SrCuSn (P4/nmm, no. 129) was studied in DFT (r2SCAN), where its average volume per atom equals 26 Å³/atom.
Within DFT (r2SCAN), La3As2Se (Immm) is found to have a ΔHf of -2.0 eV/atom.
Ti6InSn (P-6m2, no. 187) was studied in hybrid DFT (HSE06) (remark: without LO-TO splitting), where its highest phonon wavenumber at q = 0 (without LO–TO splitting) equals 285 1/cm.
Within DFT-PBEsol, ordered Hf0.5Ti0.5Mn2 (F-43m, no. 216) is found to have a bulk elastic modulus of 217 GPa.
Within DFT-PBEsol, Ba8SiGe3O16 (Pm) is found to have a maximum zone-centre phonon frequency ω_max of the modelled cell of 881.0 1/cm and an energy of mixing ΔE_mix (reference states: Ba2SiO4 and Ba2GeO4, both in space group Pnma) of 1.954 meV/atom.
Within DFT (r2SCAN), Ga2NP (P-4m2, no. 115) (remark: without LO-TO splitting) is found to have a highest phonon wavenumber at q = 0 (without LO–TO splitting) of 551 1/cm.
Within DFT (r2SCAN), AgHg2GaTe4 (I-42m) (+1.2% biaxial strain in the (001) plane) is found to have a lattice parameter along the a axis of 6.541 angstrom, a c of 12.45 angstrom, a ρ_calc of 6.793 g cm⁻³, a ⟨dNN⟩ of 2.720 angstrom, a minimum first-shell coordination distance d_min of Te of 2.650 angstrom and a distance from tellurium to the furthest atom in its first coordination sphere of 2.847 angstrom.
Within PET-OMAD-S (machine-learned potential), Sr2LuWO6 (C2/m, no. 12) (+2.25% shear strain between [100] and [010]) is found to have a total energy per atom referenced to zero strain of 0.570 meV/atom and a shearing stress (τ) of 0.498 GPa.
Within hybrid DFT (HSE06), Mg2YCu2 (I4/mmm, no. 139) (on the lattice of Mg2YPd2) is found to have a calculated band-gap energy of 0.0 eV.
Rb4I3BrF4 (Amm2, no. 38) (+1.5% uniaxial strain along [001], other dimensions held) was studied in DFT (r2SCAN), where its ⟨dNN⟩ equals 2.657 angstrom, its minimum first-shell coordination distance d_min of F equals 2.466 angstrom and its distance from fluorine to the furthest atom in its first coordination sphere equals 2.948 angstrom.
SrHgSn (P63mc) (-2% uniaxial strain along [0001]) was studied in DFT-PBEsol (remark: without LO-TO splitting), where its highest phonon wavenumber at q = 0 (without LO–TO splitting) equals 143 1/cm.
When unstrained PdTe (P63/mmc) is measured, the volume is 21.17 Å³/atom (diffraction). Within hybrid DFT (HSE06), kotulskite (palladium monotelluride) (P63/mmc, no. 194) (+0.5% biaxial strain in the (0001) plane) is found to have an average volume per atom of 21 Å³/atom.
Within PET-MAD-S 1.6 (machine-learned potential), CsLi2SbBr6 (R-3) is found to have a ΔHf of -1.5 eV/atom.
Ta2TiAl9 (Fmmm, no. 69) was studied in DFT-PBEsol, where its room-temperature resistivity equals 20 micro-ohm cm.
MgCd2S2Te (P3m1, no. 156) (+4.5% biaxial strain in the (0001) plane, other dimensions held) was studied in SevenNet-l3i5 (machine-learned potential) (remark: without LO-TO splitting), where its highest phonon wavenumber at q = 0 (without LO–TO splitting) equals 263 1/cm.
Within DFT-PBEsol, YScP2 (R-3m, no. 166) (remark: without LO-TO splitting) is found to have a highest phonon wavenumber at q = 0 (without LO–TO splitting) of 321 1/cm.
Within hybrid DFT (HSE06), SrCu2Se2 (P-3m1, no. 164) is found to have a ΔHf of -1.0 eV/atom.
Within OFR2, SrMg2N2 (P-3m1, no. 164) (+0.75% uniaxial strain along [1-100]) is found to have an average volume per atom of 14 Å³/atom.
Within DFT (r2SCAN), ordered Cs0.4Li0.6H (C2/m, no. 12) is found to have a first-shell ⟨d⟩ at the Li site of 2.158 angstrom.
WPd4 (I4/m) (on the lattice of WNi4) was studied in DFT (r2SCAN), where its ⟨dNN⟩ equals 2.504 angstrom and its average nearest-neighbor distance at the 12-coordinate Pd site equals 2.524 angstrom.
Zr2HfC2N (P-3m1, no. 164) was studied in hybrid DFT (HSE06) (remark: doubtful: it includes the strain energy of another functional's geometry), where its ΔHf equals -1.4 eV/atom.
Within DFT-PBEsol, ordered Sn0.125Si0.375Ge0.5 (R3m, no. 160) (remark: doubtful) is found to have a lattice thermal conductivity parallel to c (300 K) of 13.69 W/(m K).
KCuO (I4/mmm) (+1.5% biaxial strain in the (001) plane) was studied in DFT (r2SCAN), where its lowest Γ-point phonon frequency excluding acoustic modes (imaginary reported as negative) equals 63.23 1/cm.
Fr2PdPtH4 (Amm2, no. 38) was studied in DFT-PBEsol, where its longitudinal wave velocity of the polycrystalline aggregate equals 2.064 km/s, its vt (polycrystal) equals 1.000 km/s and its θD from the mean sound velocity equals 119.0 K.
In the lab, TiS2 (P-3m1) shows a = 3.41 Å (CdI2 type) and a density of 3.22 g/cm³ (293 K). Within r²SCAN+D3(BJ), 1T-titanium(IV) sulfide is found to have a lattice parameter along the a axis of 3.403 angstrom, a c of 5.696 angstrom, a ρ_calc of 3.255 g cm⁻³, a ⟨dNN⟩ of 2.415 angstrom and an average distance from S to its 3 nearest neighbors of 2.415 angstrom.
Within r²SCAN+SOC, Pb2CdSnTe4 (P4mm, no. 99) (-2.4% biaxial strain in the (110) plane, other dimensions held) is found to have a N(E) within ~0.2 eV of EF of 0.097 states/eV per atom, a total energy per atom referenced to zero strain of 14.88 meV/atom and a mean in-plane normal stress in the tension-positive convention of -3.284 GPa.
zinc-blende BeSe (F-43m) (-1.2% biaxial strain in the (111) plane) was studied in SevenNet-l3i5 (machine-learned potential), where its average volume per atom equals 17 Å³/atom.
Within DFT (r2SCAN), ThTeF2 (Pmmn, no. 59) is found to have a ΔHf of -3.3 eV/atom.
Zr3SSe5 (P3m1, no. 156) (at 2 GPa) was studied in rVV10 (remark: without LO-TO splitting), where its highest phonon wavenumber at q = 0 (without LO–TO splitting) equals 305 1/cm.
aluminium niobate (P2/c, no. 13) (+2% biaxial strain in the (100) plane, other dimensions held) was studied in mTASK, where its calculated Eg^dir equals 4.389 eV.
Within DFT-PBEsol, CsHf2N3 (P-3m1, no. 164) is found to have a calculated Eg^dir of 1.685 eV.
Ga6N3PAs2 (P31m, no. 157) was studied in DFT (r2SCAN), where its calculated band-gap energy equals 0.0 eV.